Calculated properties

| crystal | symmetry | functional | remark | result | measured |
|---|---|---|---|---|---|
| Sc3PdS | Cmcm | r2SCAN meta-GGA | - | wavelength of the reflectance dip 460 nm; reflectance at the dip 30 % | - |
| KGdO2 | P63/mmc | HSE06 hybrid DFT | - | calculated E_g^dir 5.41 eV | - |
| C7H5ClN4O | P21/c | r²SCAN+rVV10 | - | formation enthalpy 0.08 eV atom⁻¹ | - |
| La4GaBiN | Cmcm | r²SCAN+rVV10 | metallic, and in good metals electrons carry most of the heat | ratio of bulk modulus to shear modulus 2.39; longitudinal sound velocity 3.67 km/s; transverse sound velocity 1.90 km/s; average acoustic velocity 2.13 km/s; θ_Debye 205 K; minimal lattice thermal conductivity (k_min) 0.44 W m⁻¹ K⁻¹ | - |
| Ba2HoInSe5 | Cmc21 | r²SCAN+rVV10 | - | elastic stiffness constant C11 90.4 GPa; elastic stiffness constant C12 23.4 GPa; elastic stiffness constant C13 32.5 GPa; elastic stiffness constant C22 55.4 GPa; elastic stiffness constant C23 28.2 GPa; elastic stiffness constant C33 62.3 GPa | - |
| NiRhZnGa | F-43m | r2SCAN meta-GGA | - | Ni-3d N(E_F) per eV per Ni atom 0.74; Rh-4d N(E_F) per eV per Rh atom 0.64; Zn-3d N(E_F) per eV per Zn atom 0.010; Ga-4s N(E_F) per eV per Ga atom 0.030; Ga-4p N(E_F) per eV per Ga atom 0.39 | - |
| La2SbO5F | P21/c | r2SCAN meta-GGA | - | zz component of the Sb electric-field-gradient tensor in its principal axis system 6.40 ×10²¹ V/m²; EFG asymmetry parameter η at the Sb site 0.12; size of the Sb NMR quadrupolar coupling C_Q 84.0 MHz; highest zero-field quadrupole resonance frequency of the Sb nuclei 25.1 MHz; zz component of the F electric-field-gradient tensor in its principal axis system -2.94 ×10²¹ V/m²; EFG asymmetry parameter η at the F site 0.82 | - |
| Cu2Au8Al | C2/m | r2SCAN meta-GGA | - | elastic stiffness constant C11 181 GPa; elastic stiffness constant C12 135 GPa; elastic stiffness constant C13 121 GPa; elastic stiffness constant C22 182 GPa; elastic stiffness constant C23 134 GPa; elastic stiffness constant C33 207 GPa | - |
| La2MnO5 | P21/c | r²SCAN+U | - | calculated E_g^dir 1.75 eV | - |
| Y2ScSb2 | P4/mbm | r²SCAN+rVV10 | - | magnitude of m_s(Sc) with SOC 0.24 Bohr magnetons; total spin magnetization with SOC 0.88 μB per formula unit | - |
| NaCu2CmF8 | I422 | r²SCAN+U | - | formation enthalpy -2.88 eV atom⁻¹ | - |
| Nd5Co19B6 | P6/mmm | r2SCAN meta-GGA | - | total moment (4f moments not included) 18.89 μB per formula unit; magnetisation excluding the 4f contribution 0.59 T; degree of spin polarisation at the Fermi energy in per cent (4f moments omitted) -42 | - |
| LaPtCuIn5 | Imm2 | r2SCAN meta-GGA | - | size of the Cu NMR quadrupolar coupling C_Q 8.67 MHz; highest zero-field quadrupole resonance frequency of the Cu nuclei 4.58 MHz | - |
| Y2ZnGa | P4/mmm | r2SCAN meta-GGA | - | shortest Y–Zn distance 3.08 angstrom; shortest Y–Ga distance 3.09 angstrom | - |
| WMnAl2 | P4mm | r2SCAN meta-GGA | - | optical reflectivity R at 450 nm 56 %; optical reflectivity R at 550 nm 54 %; optical reflectivity R at 633 nm 54 %; optical reflectivity R at 650 nm 54 % | - |
| DyMn4Al8 | I4/mmm | r2SCAN meta-GGA | - | largest sphere-integrated spin magnetic moment (4f moments omitted) 2.74 Bohr magnetons; energy of the lowest competing magnetic order relative to the lowest altermagnetic order -67 meV per magnetic atom | - |
| SnI3Cl | P21 | r²SCAN+rVV10 | - | formation enthalpy -0.57 eV atom⁻¹ | - |
| C20H44Li2N4 | P-1 | HSE06 hybrid DFT | - | calculated E_g 4.34 eV | - |
| BaIrSn2 | Cmcm | r2SCAN meta-GGA | - | formation enthalpy -0.61 eV atom⁻¹ | - |
| K2NiF4-type strontium orthotitanate | - | HSE06 hybrid DFT | - | calculated E_g^dir 3.71 eV; calculated E_g^SOC 3.52 eV | band gap = 3.52 eV (powder, 295 K, diffuse reflectance) |
| TiCoIrZn | F-43m | r2SCAN meta-GGA | - | net spin moment 0.00 μ_B/atom | - |
| GaRhMoO6 | P42nm | r2SCAN meta-GGA | - | ratio of bulk modulus to shear modulus 2.64; longitudinal sound velocity 7.34 km/s; transverse sound velocity 3.68 km/s; average acoustic velocity 4.13 km/s; θ_Debye 560 K; minimal lattice thermal conductivity (k_min) 1.7 W m⁻¹ K⁻¹ | - |
| calcite-type gallium borate | R-3c | r2SCAN meta-GGA | - | ratio of bulk modulus to shear modulus 1.84; longitudinal sound velocity 8.63 km/s; transverse sound velocity 4.85 km/s; average acoustic velocity 5.39 km/s; θ_Debye 785 K; minimal lattice thermal conductivity (k_min) 2.4 W m⁻¹ K⁻¹ | - |
| La2Hf2O5S2 | I4/mmm | HSE06 hybrid DFT | - | calculated E_g^dir 3.28 eV; calculated E_g^SOC 3.21 eV; calculated minimum direct band gap with spin-orbit coupling 3.21 eV | - |